Simulation summary

Task: estimate the PBEsol, with the gap widened to HSE06's result for stannite GaZn$_2$CuSe$_4$ (carriers: electrons).
Answer: high-frequency dielectric constant with the band gap corrected to the HSE06 value 7.1 and static relative permittivity ε$_r$ with the bandgap opened to match HSE06 9.9

Task: estimate the r²SCAN+rVV10 result for LaSbTe (space group P4/nmm).
Answer: V/N 31 Å³ per atom

Q: What does r²SCAN+U give for PtMnO$_3$ (space group R$\bar{3}$)?
A: The shear modulus μ is 51 GPa and the tensile modulus is 140 GPa.

Task: estimate the r²SCAN, from the optical spectrum result for Ti$_4$ON$_4$ (space group I4/m).
Answer: intraband plasma energy ħω_p 4.42 eV

Q: What does r²SCAN+U give for Ti$_3$Cu$_4$O$_8$ (space group R$\bar{3}$m)?
A: The volumetric mass density is 4.91 g cm⁻³ and the formation energy ΔE$_{cp}$ relative to the most competing phases is 96 meV/atom.

Q: What does r²SCAN, from the optical spectrum give for Al$_2$Cu$_2$LaSr$_3$O$_{10}$ (space group P2$_1$) (wavelength: 555, thickness: 200)?
A: The intraband plasma energy ħω_p is 1.91 eV.

Q: What does linear response in r²SCAN give for SnGaSr (space group P$\bar{6}$m2)?
A: The λ$_{ep}$ (r2SCAN) is 0.46.

Task: estimate the r2SCAN result for Ga$_2$Ni$_3$Ge (space group P$\bar{6}$m2) (spin-orbit: if heavy).
Answer: minimum over directions of the phonon-limited resistivity ρ at 300 K (r2SCAN, with SOC correction if any) 4.08 micro-ohm cm, r2SCAN electrical resistivity anisotropy ratio (max/min, including any SOC correction) 7.49, r2SCAN Ziman electron-phonon resistivity at 77 K, SOC-corrected where applicable 1.38 micro-ohm cm, temperature coefficient of the phonon-limited resistivity at 300 K (r2SCAN, with any spin-orbit correction) 0.368 % per K, electron Drude lifetime τ$_D$ at T = 300 K from r2SCAN, with spin–orbit correction if any 18.6 fs and ω$_p$ (r2SCAN + SOC correction, if any) 5.22 eV

Task: estimate the G0W0 from r²SCAN, with spin-orbit coupling where it matters, at 300 K result for InZnSbTe (space group R3m) (start: r²SCAN, carriers: holes).
Answer: hole DOS effective mass (G0W0) 0.23 mₑ

Q: What does r²SCAN+rVV10 give for Mo$_2$NbHg$_2$KTe$_2$Se$_4$ (space group Cmcm)?
A: The magnetic moment per atom is 0.0 μB/atom.

Q: What does r2SCAN give for ordered Hf$_{0.25}$Zr$_{0.75}$Cu (space group P4mm)?
A: The V/N is 17 Å³ per atom.

Q: What does r2SCAN give for Mn$_2$Si (space group P4/nmm)?
A: The K$_0$ is 118 GPa.

Task: estimate the r²SCAN+rVV10 result for BeCd$_4$Te$_5$ (space group I$\bar{4}$).
Answer: magnetic moment per atom 0.0 μB/atom

Q: What does r2SCAN give for the (01$\bar{1}$2) surface plane of Re$_2$Mg$_2$Te$_5$ (space group R$\bar{3}$)?
A: The ionisation energy is 4.6 eV.

Task: estimate the r2SCAN result for ZnHg$_2$ (space group I4/mmm).
Answer: K$_0$ 45 GPa

Task: estimate the r2SCAN result for CuGe2O5 (space group Pmma).
Answer: shear modulus μ 29 GPa and tensile modulus 73 GPa

Task: estimate the rev-vdW-DF2 result for B2OS2 (space group R-3m).
Answer: formation enthalpy -1.1 eV atom⁻¹

Q: What does r2SCAN give for Ag$_5$MgCa (space group I$\bar{4}$m2)?
A: The line resistivity at 8 nm linewidth and 300 K (square cross-section, r2SCAN) is 24.5 micro-ohm cm.

Task: estimate the r2SCAN result for GaCoV$_6$ (space group F4$_1$32).
Answer: V/N 13 Å³ per atom

Q: What does isotropic Eliashberg theory in PBEsol give for Bi$_4$Ba$_3$O$_{12}$ (space group Im$\bar{3}$)?
A: The isotropic Migdal–Eliashberg critical temperature is 1.8 K.

Q: What does Boltzmann equation in PET-MAD, on a structure that the potential relaxed and DFT didn't give for Ta$_2$MgO$_4$ (space group Pnnm) (temperature: 300)?
A: The MLIP-BTE fraction of phonon thermal conductivity arising from intermode tunneling at 300 K is 0.39 %, the 4-phonon scattering normalised by total scattering for heat-transporting modes at 300 K (phonon Boltzmann equation, MLFF) is 3.3 %, the phonon MFP at 50% of cumulative κ$_L$ at 300 K from the Boltzmann transport equation with an MLIP is 80.4 nm, the a-axis lattice thermal conductivity at 300 K (BTE, machine-learned potential) is 49.46 W m-1 K-1, the bb component of the lattice thermal conductivity tensor at 300 K (BTE with MLIP force constants) is 10.77 W m-1 K-1 and the lattice thermal conductivity κ$_L$ in the c direction at 300 K from the phonon BTE with a machine learning interatomic potential is 56.06 W m-1 K-1.

Q: What does strained cells' levels (r²SCAN, without spin-orbit coupling) give for ordered In$_{0.25}$Al$_{0.75}$Sb (space group I$\bar{4}$2m) (temperature: 600, bands: hse06, carriers: electrons, doping: 19)?
A: The deformation potential constant E$_1$ for electrons is 2.4 eV.

Q: What does r2SCAN give for URbSbO$_6$ (space group P4$_1$)?
A: The magnetic moment per atom is 0.0 μB/atom.

Task: estimate the r²SCAN+rVV10 with independent particles and HSE06's gap, where absorption reaches 1 per μm result for ZrScLi$_2$Sb$_8$O$_{15}$N (space group C2) (gap: HSE06, wavelength: 589, thickness: 500) (remark: by direct transitions alone, 0.22 eV above the indirect gap).
Answer: threshold energy hν for an absorption coefficient of 1 per micron 3.31 eV

Task: estimate the r2SCAN result for Th$_2$BiLaO$_4$ (space group P4/nmm) (temperature: 300).
Answer: c-axis phonon thermal conductivity κ$_{ph}$ at T = 300 K (Boltzmann transport equation, r²SCAN meta-GGA) 2.43 W m-1 K-1

Task: estimate the r2SCAN result for the (10$\bar{1}$1) surface plane of Zn$_{15}$Li$_2$Na$_2$ (space group R$\bar{3}$m) (another cut).
Answer: γ$_{surf}$ 0.8 J m⁻²

Task: estimate the HSE06 result for Nb$_4$MgNa$_2$O$_8$ (space group R$\bar{3}$m).
Answer: calculated E$_g$ (direct) 2.50 eV, volumetric mass density 5.58 g cm⁻³ and formation energy ΔE$_{cp}$ relative to the most competing phases 36 meV/atom

Task: estimate the r²SCAN, at 300 K with vibrations result for garnet-type Na$_{1.5}$Li$_{1.5}$FeF$_6$.
Answer: V(300 K) from r2SCAN with phonon contributions 12.03 Å³ per atom
Experiment gives it a volume of 11.88 Å³/atom (diffraction).

Task: estimate the r2SCAN result for the (110) surface plane of MoW$_2$B$_6$ (space group Cmcm).
Answer: work function 4.3 eV

Q: What does r²SCAN+rVV10 give for B1 lanthanum phosphide?
A: The magnetic moment per atom is 0.0 μB/atom.

Task: estimate the r2SCAN result for Ir$_2$Rh$_3$Sr$_2$B$_4$ (space group Fddd).
Answer: shear modulus μ 91 GPa and tensile modulus 233 GPa

Q: What does r2SCAN give for ordered ZnSe$_{0.75}$S$_{0.25}$ (space group P$\bar{4}$3m)?
A: The V/N is 22 Å³ per atom.